Simulation summary

compound & space group & case & theory & remark & result & experiment \\
\hline
NaRu3Si2 (sodium ruthenium silicide) & No. 191 & - & DFT (PBEsol) & - & density 6.698 g/cm^3; average distance from each atom to its closest neighbor 2.540 Å; unit-cell edge length a 5.469 Å; cell length c 3.659 Å; mean Na-site bond distance (CN = 20) 3.287 Å & - \\
Sn5Se6Te4 & P3m1 & - & rev-vdW-DF2 & - & density 6.170 g/cm^3; average distance from each atom to its closest neighbor 2.839 Å; unit-cell edge length a 3.956 Å; cell length c 31.34 Å; mean Sn-site bond distance (CN = 6) 2.854 Å & - \\
Y3MnB7 (yttrium manganese boride) & No. 63 & - & DFT (PBEsol) & - & density 5.376 g/cm^3; average distance from each atom to its closest neighbor 2.039 Å; unit-cell edge length a 3.398 Å; cell parameter along the b axis 15.63 Å; cell length c 9.241 Å; mean Mn-site bond distance (CN = 10) 2.258 Å & - \\
In3GaAs4 (indium gallium arsenide) & No. 215 & - & DFT (PBE) & - & density 5.270 g/cm^3; average distance from each atom to its closest neighbor 2.581 Å; unit-cell edge length a 6.082 Å; mean As-site bond distance (CN = 4) 2.635 Å & - \\
tetracobalt nitride (Co4N) & No. 221 & - & DFT (PBE) & doubtful & density 8.051 g/cm^3 & - \\
MgAl2NbO6 (magnesium aluminum niobium oxide) & No. 155 & - & r2SCAN meta-GGA & - & density 4.740 g/cm^3; average distance from each atom to its closest neighbor 1.898 Å; unit-cell edge length a 5.072 Å; cell length c 12.60 Å; mean Nb-site bond distance (CN = 3) 1.963 Å & - \\
rocksalt zinc oxide & - & -1% biaxial strain in the (001) plane & DFT (PBEsol) & - & density 6.978 g/cm^3; average distance from each atom to its closest neighbor 2.116 Å; shortest O–neighbor distance in the first coordination shell 2.116 Å; longest O–X distance (X = first-shell neighbor) 2.163 Å; lattice strain perpendicular to the (001) planes 1.224 % & unstrained ZnO (rock salt, Fm-3m): density 6.91 g/cm³ \\
GaInNAs & No. 160 & - & DFT (PBEsol) & - & density 6.032 g/cm^3; average distance from each atom to its closest neighbor 2.129 Å; unit-cell edge length a 3.754 Å; cell length c 18.51 Å; mean N-site bond distance (CN = 4) 2.176 Å & - \\
CdCrTe2 (cadmium chromium telluride) & No. 8 & - & DFT (PBEsol) & not the ground state & density 5.585 g/cm^3; average distance from each atom to its closest neighbor 2.688 Å; unit-cell edge length a 7.981 Å; cell parameter along the b axis 4.392 Å; cell length c 7.641 Å; conventional unit cell angle β 111.3 degrees & - \\
β-Li3PO4 & Pmn21 & - & DFT (PBEsol) & - & density 2.491 g/cm^3; average distance from each atom to its closest neighbor 1.693 Å; unit-cell edge length a 6.097 Å; cell parameter along the b axis 5.228 Å; cell length c 4.842 Å; mean P-site bond distance (CN = 4) 1.554 Å & density 2.471 g/cm³ (β, powder, X-ray density, XRD Rietveld refinement), a = 6.115, b = 5.239, c = 4.855 Å (diffraction, on the paper's own axes) \\
MgMnS2 & P-4m2 & - & DFT (PBE) & - & density 2.711 g/cm^3; average distance from each atom to its closest neighbor 2.409 Å; unit-cell edge length a 3.959 Å; cell length c 5.604 Å; mean S-site bond distance (CN = 4) 2.425 Å & - \\
InAl7N8 (indium aluminum nitride) & No. 156 & - & DFT (PBE) & - & density 3.834 g/cm^3; average distance from each atom to its closest neighbor 1.916 Å; unit-cell edge length a 3.177 Å; cell length c 20.60 Å; mean In-site bond distance (CN = 4) 2.108 Å & - \\
Ag2TaNbO6 (silver tantalum niobium oxide) & No. 148 & - & DFT (PBEsol) & - & density 8.144 g/cm^3; average distance from each atom to its closest neighbor 2.063 Å; unit-cell edge length a 5.469 Å; cell length c 13.82 Å; mean Ag-site bond distance (CN = 3) 2.353 Å & - \\
SnGeSi2O8 & Amm2 & - & DFT (PBE) & - & density 5.393 g/cm^3; average distance from each atom to its closest neighbor 1.835 Å; unit-cell edge length a 6.320 Å; cell parameter along the b axis 5.777 Å; cell length c 12.67 Å & - \\
Sn3Si5Ge8 & No. 8 & Cm order with 54% unlike pairs & DFT (PBE) & - & density 4.534 g/cm^3; average distance from each atom to its closest neighbor 2.466 Å; unit-cell edge length a 13.65 Å; cell parameter along the b axis 4.116 Å; cell length c 14.26 Å; conventional unit cell angle β 99.92 degrees & - \\
CdHgS2 (cadmium mercury sulfide) & No. 115 & - & DFT (PBEsol) & - & density 6.237 g/cm^3; average distance from each atom to its closest neighbor 2.528 Å & - \\
Pb2ZnBr6 (lead zinc bromide) & No. 139 & - & rVV10 & - & density 6.047 g/cm^3; average distance from each atom to its closest neighbor 2.845 Å; unit-cell edge length a 5.162 Å; cell length c 19.77 Å; mean radius of the first coordination shell around the bromine site 3.280 Å & - \\
Mo2SSe3 & No. 156 & - & PBE+D3(BJ) & - & density 6.704 g/cm^3; average distance from each atom to its closest neighbor 2.485 Å; unit-cell edge length a 3.242 Å; cell length c 12.54 Å; mean Mo-site bond distance (CN = 6) 2.495 Å & - \\
wurtzite aluminum nitride & No. 186 & - & DFT (PBEsol) & - & density 3.249 g/cm^3; average distance from each atom to its closest neighbor 1.892 Å; unit-cell edge length a 3.114 Å; cell length c 4.988 Å; mean Al-site bond distance (CN = 4) 1.895 Å & density 3.28 g/cm³ (hexagonal), a = 3.112 Å (wurtzite) \\
cubic rubidium copper trifluoride & - & - & DFT-LDA & - & density 5.392 g/cm^3; average distance from each atom to its closest neighbor 2.159 Å; unit-cell edge length a 3.988 Å; mean Cu-site bond distance (CN = 6) 1.994 Å & - \\
lead hafnate (PbHfO3) & No. 99 & at 4 GPa & DFT (PBEsol) & - & density 10.53 g/cm^3; average distance from each atom to its closest neighbor 2.123 Å; shortest Pb nearest-neighbor distance 2.568 Å & - \\
lithium gallate (LiGaO2) & No. 99 & - & PBE+D3(BJ) & - & density 3.513 g/cm^3; average distance from each atom to its closest neighbor 1.895 Å; unit-cell edge length a 3.782 Å; cell length c 3.592 Å; mean Li-site bond distance (CN = 4) 1.900 Å & LiGaO2 (orthorhombic, class 2mm, Pna21): density 4.19 g/cm³ \\
Pb3Sn3C4Ge2 & No. 156 & - & rev-vdW-DF2 & - & density 7.558 g/cm^3; average distance from each atom to its closest neighbor 2.315 Å; unit-cell edge length a 3.657 Å; cell length c 22.21 Å; mean radius of the first coordination shell around the lead site 2.324 Å & - \\
TaTiCo6 & P4/mmm & - & DFT (PBE) & - & density 10.11 g/cm^3; average distance from each atom to its closest neighbor 2.550 Å; unit-cell edge length a 3.632 Å; cell length c 7.251 Å; mean Ti-site bond distance (CN = 12) 2.552 Å & - \\
Pt2S3Se & No. 156 & - & rVV10 & - & density 7.913 g/cm^3; average distance from each atom to its closest neighbor 2.463 Å; unit-cell edge length a 3.672 Å; cell length c 10.16 Å; mean Pt-site bond distance (CN = 6) 2.469 Å & - \\
Y2Al5N7 (yttrium aluminum nitride) & No. 166 & - & DFT (PBEsol) & - & density 4.881 g/cm^3; average distance from each atom to its closest neighbor 2.121 Å; unit-cell edge length a 3.049 Å; cell length c 52.08 Å; mean Al-site bond distance (CN = 6) 2.097 Å & - \\
PbHgSe2 (lead mercury selenide) & No. 166 & - & DFT (PBEsol) & - & density 9.211 g/cm^3; average distance from each atom to its closest neighbor 2.908 Å; unit-cell edge length a 4.189 Å; cell length c 20.13 Å; mean Se-site bond distance (CN = 6) 2.946 Å & - \\
NaGeI3 & No. 221 & - & r2SCAN meta-GGA & - & density 3.968 g/cm^3; average distance from each atom to its closest neighbor 3.163 Å; unit-cell edge length a 5.842 Å; mean Na-site bond distance (CN = 12) 4.131 Å & - \\
In4P3Sb & No. 8 & - & DFT (PBEsol) & - & density 5.089 g/cm^3; average distance from each atom to its closest neighbor 2.573 Å; unit-cell edge length a 14.16 Å; cell parameter along the b axis 4.263 Å; cell length c 7.399 Å; conventional unit cell angle β 100.0 degrees & - \\
Pd6Ge2Si & No. 190 & - & DFT (PBE) & - & density 9.898 g/cm^3; average distance from each atom to its closest neighbor 2.507 Å; unit-cell edge length a 6.657 Å; cell length c 7.098 Å & - \\
L10 iron palladium & - & - & DFT (PBEsol) & - & density 10.22 g/cm^3; average distance from each atom to its closest neighbor 2.645 Å; unit-cell edge length a 2.665 Å; cell length c 3.712 Å; shortest Pd nearest-neighbor distance 2.645 Å & a = 2.73, c = 3.73 Å (L1_0, small primitive tetragonal cell) \\
Ba2FeI6 (barium iron iodide) & No. 225 & - & DFT-LDA & - & density 6.213 g/cm^3; average distance from each atom to its closest neighbor 2.812 Å; unit-cell edge length a 10.53 Å; mean Ba-site bond distance (CN = 12) 3.723 Å & - \\